BiInSb2Se6 in R3m (at 2 GPa) was studied in HSE03 (remark: doubtful: the step to a band edge, which was taken from another method's bands, may not hold here), where its calculated E$_{gap}$ equals 0.2 eV.

Within HSEsol, InGaAl2N4 in Pm is found to have a calculated E$_{gap}$ of 2.9 eV.

Within B3LYP, hexagonal GaP is found to have a calculated E$_{gap}$ of 2.4 eV. In experiments on GaP (P63mc), the band gap is 2.19 eV (nanostructure, film, 10 K, photoluminescence excitation).

Within HSE06@PBE, delta-CsPbI$_{3}$ in Pnma, #62 is found to have a calculated E$_{gap}$ of 3.1 eV.

4H-SnS2 in P63mc was studied in RPBE+D3, where its calculated E$_{gap}$ equals 1.2 eV. Experimentally, it has a band gap of 2.22 eV (4-layer polytype, optical absorption).

Within HSE, cubic Li$_{2}$VNbO$_{6}$ in Fm$\bar{3}$m, #225 is found to have a calculated E$_{gap}$ of 1.7 eV.

gamma-Ge3N4 in Fd-3m was studied in LDA, where its calculated E$_{gap}$ equals 2.2 eV.

Within mBJ, monoclinic WMoS$_{2}$Se$_{2}$ in Cm, #8 (ε_[010] = +1.6%, uniaxial) is found to have a calculated E$_{gap}$ of 0.9 eV. Experimentally, WMoS2Se2 (alloy, P63/mmc) has an optical gap of 1.74 eV (nanostructure, UV-Vis absorbance).

rhombohedral MnS in R$\bar{3}$m, #166 was studied in PBEsol+U, where its calculated E$_{gap}$ equals 2.1 eV.

ZrTaTe4 in P-3m1 (+1.5% uniaxial strain along [11-20]) was studied in GGA-PBE, where its calculated E$_{gap}$ equals 0.0 eV.

tetragonal BaSrH$_{4}$ in P4/mmm, #123 was studied in HSE06@PBE, where its calculated E$_{gap}$ equals 1.6 eV.

tetragonal HfZr$_{2}$TiS$_{8}$ in P$\bar{4}$m2, #115 was studied in r²SCAN, where its calculated E$_{gap}$ equals 0.6 eV.

Within PW91, trigonal Hf$_{2}$SnO$_{6}$ in P$\bar{3}$m1, #164 is found to have a calculated E$_{gap}$ of 2.7 eV.

Within HSE, monoclinic HfZrO$_{4}$ in P2$_{1}$, #4 is found to have a calculated E$_{gap}$ of 5.7 eV.

Within HSE06@PBE, orthorhombic BaPbO$_{3}$ in Imma, #74 (ε_[100] = -0.5%, uniaxial) is found to have a calculated E$_{gap}$ of 0.5 eV.

Within r²SCAN+D3(BJ)-ATM, trigonal CuInO$_{2}$ in P3m1, #156 (in the CuGaO$_{2}$ lattice) is found to have a calculated E$_{gap}$ of 0.0 eV.

tetragonal KInSe$_{2}$ in P$\bar{4}$m2, #115 was studied in B3PW91, where its calculated E$_{gap}$ equals 2.0 eV. As measured, KInSe2 (C2/c) has an optical gap of 2.71 eV (at an unstated temperature, from a Tauc plot of absorption, on a film).

Within LDA, beta-GeBr$_{4}$ (+3% equibiaxial strain in (001)) is found to have a calculated E$_{gap}$ of 2.7 eV.

trigonal In$_{2}$AsSb in P3m1, #156 (P = 3 GPa) was studied in optB88-vdW, where its calculated E$_{gap}$ equals 0.0 eV. Measurements on InAs0.50Sb0.50 (alloy, zinc blende, F-43m) find a band gap of 0.11 eV (film, 5 K, magneto-infrared transmission).

hexagonal TiMoSe$_{4}$ in P$\bar{6}$m2, #187 was studied in r²SCAN+rVV10, where its calculated E$_{gap}$ equals 0.0 eV.

AgBr in Fm-3m (on the lattice of AgCl) was studied in SCAN, where its calculated E$_{gap}$ equals 1.2 eV. As measured, unstrained AgBr (NaCl structure, Fm-3m) has a band gap of 2.68 eV (indirect, at low temperature).

cubic PbZrO$_{3}$ was studied in LDA (VWN), where its calculated E$_{gap}$ equals 2.3 eV.

Within r²SCAN+rVV10, tetragonal Cd$_{2}$SeS in P$\bar{4}$m2, #115 is found to have a calculated E$_{gap}$ of 1.2 eV.

AlN in F-43m was studied in GW (G0W0@PBE), where its calculated E$_{gap}$ equals 4.6 eV. In experiments on it, the band gap is 5.34 eV (zincblende).